crystal; symmetry; system; functional; result; lab value
rhombohedral Hf₃Ru₄Al; R3̄m; -; PBEsol+SOC; density of states within about 0.2 eV of the Fermi level 0.413 states/eV per atom; -
tetragonal Nb₄In₃; I4/mmm; using the Nb₄Al₃ cell parameters; PBEsol+DMFT; "largest lasting moment of a d shell in the paramagnet 0.137 μB; largest instantaneous moment of a d shell 1.745 μB; mass enhancement of the quasiparticles 1.100"; -
Ag2CoSnS4; I-4; +1% biaxial strain in the (001) plane, other dimensions held; PBEsol; "largest spin moment on one atom 1.940 μB; energy relative to the unstrained cell 1.922 meV/atom; mean in-plane stress, positive in tension 1.403 GPa"; -
orthorhombic GaBSbAs; Pmm2; -; r2SCAN; volume 20.6 Å³/atom; -
LaGeNbO6; P-31c; -; PBEsol; volume 13.1 Å³/atom; -
cubic perovskite BaFeO₃; -; +2.4% axial strain along [111] at fixed cross-section; LDA; net moment 0.70 μB/atom; unstrained BaFeO3 (cubic perovskite, Pm-3m): saturation moment per atom = 0.7 μB (powder, in a saturating field, magnetisation)
LiAg4Zn4; I4/mmm; -; PBEsol; "elastic constant C33 124.7 GPa; elastic constant C44 53.67 GPa; Poisson's ratio (Hill average) 0.370; longitudinal speed of sound in a polycrystal 3.931 km/s; transverse speed of sound in a polycrystal 1.787 km/s; elastic Debye temperature 243.4 K"; -
orthorhombic CuGeO₃; -; +3% [001]/[100] shear strain; HSE06+D3(BJ); net moment 0.20 μB/atom; -
monoclinic Ni₂Co₃RuSi₄; C2/m; -; SevenNet-0 (machine-learned potential); "highest zone-centre vibration of the computed cell 459.5 cm⁻¹; energy relative to the P2/m order 11.28 meV/atom"; -
Ir4Pt6Ni2CuAu3; P1; at 6 GPa; r2SCAN; density of states within about 0.4 eV of the Fermi level 1.044 states/eV per atom; -
tetragonal MoPd₈; I4/mmm; (001) in-plane biaxial strain of -1.5%; r2SCAN; calculated band gap 0.00 eV; -
trigonal CoNi₂In₃; P3̄m1; -; PET-OMat-S (machine-learned potential); bulk modulus 113 GPa; -
triclinic MgCoCl₃I; P1; -; HSE06; largest spin moment on one atom 2.608 μB; -
tetragonal Y₃ZnGa₂; I4/mmm; (001) in-plane biaxial strain of +1.5%; r2SCAN; volume 22.9 Å³/atom; -
orthorhombic Y₃AgPd₂Si₂Ge; Amm2; +2% strain applied along the [100] axis; PBEsol; "density of states within about 0.2 eV of the Fermi level 0.576 states/eV per atom; energy relative to the unstrained cell 2.208 meV/atom; uniaxial stress, positive in tension 1.889 GPa"; -
trigonal AuGa₂Sb₃As₆; P3m1; -; rev-vdW-DF2; calculated band gap 0.00 eV; -
monoclinic La₂Pd₃PtAgGa₃; Cm; -; N12; density of states within about 0.4 eV of the Fermi level 0.588 states/eV per atom; -
tetragonal ScTi₄In₅; P4/mmm; -; optB88-vdW; "density of states within about 0.2 eV of the Fermi level 0.884 states/eV per atom; largest spin moment on one atom 0.000 μB"; -
rhombohedral InCuS; R3̄m; -; PBEsol; calculated band gap 0.00 eV; -
orthorhombic Y₂Ni₃; Cmce; -; r2SCAN; "density 6.794 g/cm³; mean distance to the nearest neighbour 2.581 Å; lattice constant a 5.081 Å; lattice constant b 9.069 Å; lattice constant c 7.508 Å; mean distance from the Y site to its 15 nearest neighbours 3.110 Å"; -
tetragonal U₂Cu₄As₅; I4/mmm; -; PBEsol; energy of formation -0.34 eV/atom; -
monoclinic CuNbO₃; P2₁/c; (001) in-plane biaxial strain of -1%; PBEsol; "median energy of the optical transitions 3.305 eV; energy relative to the unstrained cell 1.824 meV/atom; mean in-plane stress, positive in tension -2.473 GPa"; -
rhombohedral ordered GaP₀.₄As₀.₄Sb₀.₂; R3m; -; GFN1-xTB (tight binding); "elastic constant C44 25.05 GPa; Poisson's ratio (Hill average) 0.307; Vickers hardness (empirical estimate) 4.051 GPa; longitudinal speed of sound in a polycrystal 4.546 km/s; transverse speed of sound in a polycrystal 2.399 km/s; elastic Debye temperature 275.7 K"; -
tetragonal Ca₅Ga₄Sn; P4/mmm; -; PBEsol; density of states within about 0.2 eV of the Fermi level 0.423 states/eV per atom; -